Compound & Symmetry & Method & Theoretical E$_{gap}$ [eV] & expt. \\
\hline
monoclinic MgZn$_2$O$_3$ & Cm & HSE06 & 3.1 & MgZn2O3 (alloy, P63mc): band gap = 3.99 eV (film, optical transmission) \\